{"formula": "ScRhFeCd intermetallic", "sg": "I-4m2, #119", "xc": "PBEsol", "computed bandgap [eV]": 0.00}
{"formula": "Ga3AlPAs3", "sg": "Pmm2, #25", "case": "uniaxial strain ∥ [010]: -0.75%", "xc": "LDA", "computed bandgap [eV]": 0.98}
{"formula": "beta-Lu2Si2O7", "xc": "r2SCAN", "computed bandgap [eV]": 5.31, "experiment": "optical gap 7.15 eV (10 K, exciton peak in synchrotron VUV luminescence excitation)"}
{"formula": "TaRuN2 (tantalum ruthenium nitride)", "sg": "Pmma, #51", "xc": "mBEEF", "computed bandgap [eV]": 0.00}
{"formula": "FrAuSe (francium gold selenide)", "sg": "Cmcm, #63", "xc": "HSE06", "computed bandgap [eV]": 2.20}
{"formula": "VMoF6", "sg": "R-3", "case": "+2.25% uniaxial strain along [11-20], other dimensions held", "xc": "HISS", "computed bandgap [eV]": 3.75}
{"formula": "LaLu3Se4F4", "sg": "Imm2, #44", "case": "at the lattice parameters of LaLu3S4F4", "xc": "HSE06", "computed bandgap [eV]": 2.55}
{"formula": "Sc2AlN3 (scandium aluminum nitride)", "sg": "Immm, #71", "case": "uniaxial strain ∥ [010]: +1.2%", "xc": "PBEsol", "computed bandgap [eV]": 0.46}
{"formula": "ZnInGaS4 (zinc indium gallium sulfide)", "sg": "I-4, #82", "case": "at the lattice parameters of ZnInGaSe4", "xc": "HSE06", "computed bandgap [eV]": 2.38}
{"formula": "Be2HgZnS4 (beryllium mercury zinc sulfide)", "sg": "R3m, #160", "xc": "HSE06", "computed bandgap [eV]": 2.13}
{"formula": "CaCu2Ge2", "sg": "I4/mmm", "xc": "HISS", "computed bandgap [eV]": 0.00}
{"formula": "zinc-blende BeO", "xc": "RS-DDH", "computed bandgap [eV]": 10.01, "experiment": "BeO (P63mc): band gap 10.6 eV"}
{"formula": "SrAlF6", "sg": "Fm-3m", "case": "+1.2% biaxial strain in the (001) plane", "xc": "r2SCAN+D3(BJ)", "computed bandgap [eV]": 0.00}
{"formula": "HfZr3Pd2 intermetallic", "sg": "P4mm, #99", "case": "under 8 GPa", "xc": "LDA", "computed bandgap [eV]": 0.00}
{"formula": "H3SBr", "sg": "R3m, #160", "xc": "PBEsol+D4", "computed bandgap [eV]": 4.40}
{"formula": "CaSnO3 (calcium tin oxide)", "sg": "Imma, #74", "xc": "r2SCAN50+SOC", "computed bandgap [eV]": 7.41, "experiment": "CaSnO3 (perovskite, Pnma): optical gap 4.44 eV"}
{"formula": "KPO3", "sg": "R3m, #160", "xc": "PBEsol", "computed bandgap [eV]": 3.08}
{"formula": "SnGeO4", "sg": "I-4m2", "case": "-1% biaxial strain in the (001) plane", "xc": "HSE06", "computed bandgap [eV]": 3.20}
{"formula": "Ti2PtSi2 (titanium platinum silicide)", "sg": "Immm, #71", "xc": "HSEsol", "computed bandgap [eV]": 0.00}
{"formula": "CaMgAu2 intermetallic", "sg": "P4/mmm, #123", "xc": "HSE03", "computed bandgap [eV]": 0.00}
{"formula": "Pt5Si (platinum silicide)", "sg": "P-1, #2", "xc": "HSE12s", "computed bandgap [eV]": 0.00}
{"formula": "half-Heusler NbIrSn", "xc": "TASK", "computed bandgap [eV]": 1.02}
{"formula": "Cd2Mg2S3Se", "sg": "Pmm2, #25", "xc": "evGW0@r2SCAN", "computed bandgap [eV]": 3.30}
{"formula": "AlBN2", "sg": "Pm, #6", "case": "+0.75% (100) biaxial strain", "xc": "HSE06", "computed bandgap [eV]": 2.63}
{"formula": "Sr4ZrPb3O12", "sg": "P-1", "case": "+0.8% biaxial strain in the (010) plane", "xc": "HISS", "computed bandgap [eV]": 2.68}
{"formula": "InAlGa2Se6 (indium aluminum gallium selenide)", "sg": "Cm, #8", "xc": "PBEsol", "computed bandgap [eV]": 0.73}
{"formula": "TaTiN2 (tantalum titanium nitride)", "sg": "Cmc2_1, #36", "xc": "HSEsol", "computed bandgap [eV]": 0.00}
{"formula": "Al5C3N", "sg": "P63mc", "case": "+1.5% biaxial strain in the (10-10) plane", "xc": "HSE06", "computed bandgap [eV]": 1.46, "experiment": "unstrained Al5C3N (alloy, P63/mmc): band gap 2.2 eV"}
{"formula": "WMoRu3Ir3 intermetallic", "sg": "Amm2, #38", "xc": "HSE06", "computed bandgap [eV]": 0.00}
{"formula": "Ba2N2Te", "sg": "C2/m", "xc": "rev-vdW-DF2", "computed bandgap [eV]": 0.00}
{"formula": "Rb2TeF4Br2", "sg": "I4/mmm", "xc": "MS2", "computed bandgap [eV]": 2.53}
{"formula": "Cs2TlInI4 (cesium thallium indium iodide)", "sg": "P2/m, #10", "xc": "MS2", "computed bandgap [eV]": 2.82}